1. Sn3HfO8 (Pm, #6), +0.8% uniaxial strain along [100]: PBE0 calculated band gap 4.50 eV
2. potassium tetrachloropalladate(II) (P4/mmm, #123), +2.4% biaxial strain in the (100) plane: HSE06 calculated band gap 2.77 eV; vs expt.: unstrained K2PdCl4 (P4/mmm): optical gap = 1.83 eV (single crystal, 8 K, optical absorption)
3. Pt2Si3C3Sn2 (P3m1, #156), +1.2% biaxial strain in the (11-20) plane: r2SCAN calculated band gap 0.00 eV
4. ordered SrZr0.5Hf0.5O3 (P4/mmm, #123), at 8 GPa: r2SCAN calculated band gap 4.12 eV
5. CuLi2ClBr2 (P3m1, #156): HSE06 calculated band gap 3.61 eV
6. TaBiSr2O6 (R-3, #148): HSE06 calculated band gap 3.45 eV
7. In3GaP4 (Amm2), Amm2 order: HSEsol calculated band gap 1.36 eV; vs expt.: In0.75Ga0.25P (P63mc): band gap = 1.6 eV (nanostructure, 10 K, photoluminescence assigned to band-to-band emission)
8. SnMgGe2O4 (I4mm, #107), at 1 GPa: rev-vdW-DF2 calculated band gap 0.90 eV